Simulation summary

| Formula | Symmetry | System | observed | Functional | Remark | Result |
|---|---|---|---|---|---|---|
| InCu7O4 | C2/m | -3% biaxial strain in the (100) plane | - | PBEsol | - | strain energy E_s 2.890 meV per atom; average in-plane normal stress (+ tensile, − compressive) -1.077 GPa |
| Sn3C2Ge | P3m1 | - | - | PBE+SOC | doubtful: the k-mesh, or the interpolation on it, may be too coarse | average DOS within approximately ±0.2 eV of the Fermi level 0.240 states/eV per atom |
| Al2LaLuO6 | P-3m1 | under an applied pressure of 3 GPa | - | r2SCAN | - | a 3.515 Å; unit cell dimension c 11.38 Å; volumetric mass density 6.325 g/cm3; mean nearest-neighbor separation 1.930 Å; minimum first-shell distance around Lu 2.241 Å; d_max from Lu to its first coordination shell 2.241 Å |
| ordered Ta0.75Nb0.25C | Pm-3m | (001)-plane biaxial strain: +2.4% | - | SevenNet-l3i5 (machine-learned potential) | - | average volume per atom 11.7 Å³ per atom |
| CaTiCd4Sb4 | P2/m | +2.4% uniaxial strain along [010] | - | PET-OMat-S (machine-learned potential) | - | average volume per atom 27.6 Å³ per atom |
| ordered In0.5Ga0.5S | - | 2D sheet | - | PBEsol | doubtful | ionisation energy 6.55 eV |
| AuCl6K2Sc | Fm-3m | - | - | PBEsol | - | calculated electronic band gap 1.88 eV |
| ordered NiGe0.25Si0.75 | Pm | - | - | MACE-MPA-0 (machine-learned potential) | - | formation energy per atom -0.46 eV per atom |
| Zr4Co7Ge6 | Im-3m | - | - | LDA | - | average DOS within approximately ±0.4 eV of the Fermi level 0.551 states/eV per atom |
| Br2Cu2Se | Pmmm | - | - | PBEsol+D3(BJ) | - | average DOS within approximately ±0.2 eV of the Fermi level 0.800 states/eV per atom |
| ordered Ga0.25Al0.75P | Cc | - | - | TPSS | doubtful | average electron effective mass 0.33 mₑ |
| TiMoSe4 | P-6m2 | - | - | PBE | doubtful | average DOS within approximately ±0.2 eV of the Fermi level 0.220 states/eV per atom |
| omega-phase Ti | - | (11-20)-plane biaxial strain: +0.8% | - | EAM (force field) | - | strain energy E_s 1.267 meV per atom; average in-plane normal stress (+ tensile, − compressive) 1.423 GPa |
| BePb4SSe4 | I4mm | under an applied pressure of 4.5 GPa | - | rev-vdW-DF2 | - | volume change -8.699 % |
| BCFe2Ru | Pnnm | - | - | PBE | - | a 7.227 Å; b-axis lattice constant 9.125 Å; unit cell dimension c 2.804 Å |
| galena (PbS) | Fm-3m | - | volume 25.86 Å³/atom (120 K, diffraction) | r2SCAN+rVV10 | - | average volume per atom 26.1 Å³ per atom |
| La3FeAl2O9 | P4/mmm | -2% biaxial strain in the (110) plane | - | PBEsol | - | net magnetization 0.15 μB per atom |
| KNaNbO6V | Pmmm | - | - | SevenNet-l3i5 (machine-learned potential) | - | bulk modulus K 175 GPa |
| NaLiHfMoO6 | R3 | - | - | PBEsol | - | volumetric mass density 5.806 g/cm3; mean nearest-neighbor separation 1.974 Å; a 5.389 Å; unit cell dimension c 13.66 Å; mean bond length between the Hf site and its 3 nearest neighbours 1.984 Å |
| Mo2NSi | P4/mmm | - | - | PBE | - | average volume per atom 13.1 Å³ per atom |
| GeMgO6SiZn | R3 | uniaxial [0001] strain of -0.5% | - | PBE | - | mean ε_trans 0.075 % |
| S2Zr | P-3m1 | - | - | LDA | - | average volume per atom 20.7 Å³ per atom |
| ordered Ga0.5Al1.5O3 | R3 | - | Ga0.5Al1.5O3 (alloy, R-3c): band gap 7.88 eV (film, XPS energy-loss onset) | HSE06@PBE | - | calculated electronic band gap 6.37 eV |
| Cr7MoN8 | Cm | -0.75% biaxial strain in the (001) plane | - | PBE | doubtful | a 9.430 Å; b-axis lattice constant 5.446 Å; unit cell dimension c 5.206 Å; volumetric mass density 7.105 g/cm3; strain component in the direction normal to (001) 0.484 % |
| PtTe2 | - | sheet | - | PW91 | - | average two-dimensional elastic modulus E_2D 60.51 N/m |
| B3 AlP | - | uniaxial [110] strain of +0.8% | - | r2SCAN | - | average volume per atom 20.6 Å³ per atom |
| vacancy-ordered double perovskite Cl6K2Ti | Fm-3m | uniaxial [110] strain of -1.6% | - | PBEsol | doubtful | hole eff. mass (directional harmonic avg.) 1.303 mₑ |
| Na2NiO2 | Immm | - | - | vdW-DF-cx | - | formation energy per atom -1.30 eV per atom |
| Ge2HfSi2W | C2 | - | - | r2SCAN | - | average DOS within approximately ±0.2 eV of the Fermi level 0.191 states/eV per atom |
| MnVP2 | Pmn21 | -2% uniaxial strain along [100] | - | PBEsol | - | calculated electronic band gap 0.00 eV |
| CuMg4O5 | I4/mmm | (001)-plane biaxial strain: -1% | - | PBEsol | - | average volume per atom 9.2 Å³ per atom |
| CuPt-ordered Ga0.5Al0.5As | - | - | - | PBEsol | without LO-TO splitting | ω_max(Γ) 358 1/cm |